{"compound": "N", "space_group": "Pa-3, cubic", "method": "HSE06+D3(BJ)", "calculated band-gap energy [eV]": 9.39, "experiment": "N2 (Pa-3): optical gap 8.5 eV (film, 6 K, VUV absorption)"}
{"compound": "Mo2SSeTe2", "space_group": "P3m1, trigonal", "method": "TASK", "remark": "doubtful: the gap is so narrow that the bands may be crossed or inverted", "calculated band-gap energy [eV]": 0.12}
{"compound": "Cu2HgSnSe2S2", "space_group": "Fmm2, orthorhombic", "system": "biaxially strained by -1.6% in the (001) plane", "method": "DFT (r2SCAN)", "calculated band-gap energy [eV]": 0.00}
{"compound": "SrSnO3", "space_group": "R-3, rhombohedral", "method": "SOGGA11", "calculated band-gap energy [eV]": 3.60, "experiment": "SrSnO3 (Pnma): band gap 4.1 eV"}
{"compound": "LaNiO3", "space_group": "R-3c, rhombohedral", "system": "biaxially strained by +1.5% in the (0001) plane", "method": "DFT (r2SCAN)", "calculated band-gap energy [eV]": 0.00, "experiment": "unstrained LaNiO3 (R-3c): band gap 0 eV (a metal, no gap)"}
{"compound": "Sb2Se2Te", "space_group": "R3m, rhombohedral", "system": "sheared by +3.6% between the [11-20] and [0001] axes", "method": "r2SCAN+rVV10", "calculated band-gap energy [eV]": 0.51}
{"compound": "Mo2FeB2", "space_group": "P4/mbm", "system": "+2.4% biaxial strain in the (110) plane", "method": "r2SCAN+SOC", "calculated band-gap energy [eV]": 0.00}
{"compound": "Fe3Co6Ni2Pd4", "space_group": "Cm, monoclinic", "system": "ordering with Cm symmetry, 67% of pairs unlike", "method": "hybrid DFT (HSE06)", "calculated band-gap energy [eV]": 0.00}
{"compound": "Ga2Al3O8", "space_group": "C2/m, monoclinic", "system": "-1.5% uniaxial deformation along [100], cell otherwise fixed", "method": "SG4", "calculated band-gap energy [eV]": 0.00}
{"compound": "RbCl", "space_group": "Fm-3m, cubic", "system": "in the unit cell of KCl", "method": "GW (G0W0 from PBE)", "calculated band-gap energy [eV]": 8.23, "experiment": "unstrained RbCl (rocksalt, Fm-3m): band gap 8.2 eV (80 K, direct, Γ15(3/2)-Γ1 interband threshold, optical absorption)"}
{"compound": "Ag5Sn2", "space_group": "P4/mmm, tetragonal", "method": "hybrid DFT (HSE06)", "calculated band-gap energy [eV]": 0.00}
{"compound": "CaTiIrAl", "space_group": "P4_222, tetragonal", "method": "r2SCAN+rVV10", "remark": "doubtful: the gap is so narrow that the bands may be crossed or inverted", "calculated band-gap energy [eV]": 0.02}